First-principles data

formula  space group  system  expt.  theory  result
Y2AgSn  P4/mmm  Pt dopant on an Ag site, Pt doping level: 25%  -  DFT-r2SCAN  cell length a 5.048 Å; lattice parameter c 3.956 Å; ⟨d⟩ from the doped site to its 14 NNs 3.441 Å; per-atom volume change ΔV/V0 -0.521 %
Ga3N2P  Imm2  -  -  DFT-r2SCAN  cell length a 3.401 Å; lattice parameter b 10.25 Å; lattice parameter c 4.789 Å
La2AgAu3Sn4  P-4m2  -  -  DFT-r2SCAN  cell length a 4.644 Å; lattice parameter c 11.36 Å
InGa3As3Sb  R3m  -  -  DFT-r2SCAN  cell length a 4.157 Å; lattice parameter c 41.21 Å
YIrSi3  I4mm  -  -  DFT-r2SCAN  cell length a 4.174 Å; lattice parameter c 9.783 Å
LaLuO3  Pnma  Y substituting for Lu, 1 in 8  -  DFT-HSE06  cell length a 6.018 Å; lattice parameter b 8.416 Å; lattice parameter c 5.819 Å; ⟨d⟩ from the doped site to its 6 NNs 2.248 Å; per-atom volume change ΔV/V0 0.433 %
A15 Nb3Si  Pm-3n  Bi substituting for Si, 1 in 16  -  DFT-r2SCAN  cell length a 5.116 Å; ⟨d⟩ from the doped site to its 12 NNs 2.973 Å; per-atom volume change ΔV/V0 1.081 %
Rh5Co7  P3m1  Ag substituting for Rh (site 4 of 5), 20% Ag  -  DFT-PBEsol  cell length a 2.606 Å; lattice parameter c 24.91 Å; ⟨d⟩ from the doped site to its 12 NNs 2.673 Å; per-atom volume change ΔV/V0 1.888 %
Pd5Cu2Sb  Fmmm  Pb dopant on a Sb site, 1 out of 4  -  DFT-r2SCAN  cell length a 9.284 Å; lattice parameter b 9.275 Å; lattice parameter c 11.29 Å; ⟨d⟩ from the doped site to its 10 NNs 2.792 Å; per-atom volume change ΔV/V0 0.686 %
In2AlAs3  Pm  Fe substituting for Al (site 1 of 2), 1 in 4  -  DFT-r2SCAN  cell length a 7.296 Å; lattice parameter b 4.220 Å; lattice parameter c 10.29 Å; ⟨d⟩ from the doped site to its 4 NNs 2.467 Å; per-atom volume change ΔV/V0 -0.142 %
Cd4Hg2SeTe5  P3m1  -  -  DFT-HSE06  cell length a 4.596 Å; lattice parameter c 22.46 Å
Cu3AsS4  I-42m  Cd dopant on an As site, 1 out of 4  -  DFT-r2SCAN  cell length a 5.262 Å; lattice parameter c 10.62 Å; ⟨d⟩ from the doped site to its 4 NNs 2.472 Å; per-atom volume change ΔV/V0 1.454 %
D022 NbAl3  -  -  a = 3.841, c = 8.641 Å; NbAl3 (tetragonal, I4/mmm): density 4.46 g/cm³ (theoretical density)  DFT-r2SCAN  cell length a 3.830 Å; lattice parameter c 8.569 Å; volumetric mass density 4.593 g/cm^3; average nearest-neighbor distance 2.708 Å; shortest interatomic distance d_min 2.708 Å
CrRu3  P63/mmc  -  -  DFT-r2SCAN  cell length a 5.329 Å; lattice parameter c 8.496 Å; volumetric mass density 11.29 g/cm^3; average nearest-neighbor distance 2.613 Å; shortest interatomic distance d_min 2.604 Å
CsNbCl6  R-3m  Zr substituting for Nb, 1 in 4  -  DFT-r2SCAN  cell length a 6.928 Å; lattice parameter c 18.90 Å; ⟨d⟩ from the doped site to its 6 NNs 2.467 Å; per-atom volume change ΔV/V0 0.319 %
TaMo  I4/mmm  -  -  DFT-r2SCAN  cell length a 4.539 Å; lattice parameter c 12.96 Å; volumetric mass density 13.78 g/cm^3; average nearest-neighbor distance 2.764 Å; shortest interatomic distance d_min 2.740 Å
ordered Ba0.25Sr0.75S  Cmmm  P dopant on a S site (next to 1 Ba and 5 Sr), 1 out of 16  -  DFT-HSE06  cell length a 8.706 Å; lattice parameter b 12.27 Å; lattice parameter c 4.347 Å; ⟨d⟩ from the doped site to its 6 NNs 3.116 Å; per-atom volume change ΔV/V0 0.569 %
BiO2  C2/c  -  a = 12.367, b = 5.118, c = 5.567 Å (powder diffraction, on the paper's own axes)  DFT-r2SCAN  cell length a 12.42 Å; lattice parameter b 5.164 Å; lattice parameter c 5.605 Å
Ca4Sb2S  I-42d  -  -  DFT-HSE06  cell length a 9.147 Å; lattice parameter c 9.523 Å
wollastonite-type CaGeO3  -  In dopant on a Ca site (site 3 of 3), 1 out of 6  -  DFT-r2SCAN  cell length a 7.303 Å; lattice parameter b 7.544 Å; lattice parameter c 8.147 Å; ⟨d⟩ from the doped site to its 6 NNs 2.377 Å; per-atom volume change ΔV/V0 0.208 %
ZnInPS  R3m  Ag dopant on a Zn site, 1 out of 7  -  DFT-r2SCAN  cell length a 4.024 Å; lattice parameter c 19.72 Å; ⟨d⟩ from the doped site to its 4 NNs 2.563 Å; per-atom volume change ΔV/V0 0.500 %
MoIr3  P63/mmc  -  a = 5.487, c = 4.385 Å (polycrystal, X-ray powder diffraction)  DFT-r2SCAN  cell length a 5.511 Å; lattice parameter c 4.396 Å
Ru3Ir2  P-6m2  Mn dopant on an Ir site (site 2 of 2), Mn doping level: 8.33%  -  DFT-r2SCAN  cell length a 2.711 Å; lattice parameter c 21.47 Å; ⟨d⟩ from the doped site to its 12 NNs 2.660 Å; per-atom volume change ΔV/V0 -0.843 %
Ta2AgAl3  P63/mmc  -  -  DFT-r2SCAN  cell length a 5.193 Å; lattice parameter c 8.111 Å; volumetric mass density 9.655 g/cm^3; average nearest-neighbor distance 2.647 Å; shortest interatomic distance d_min 2.499 Å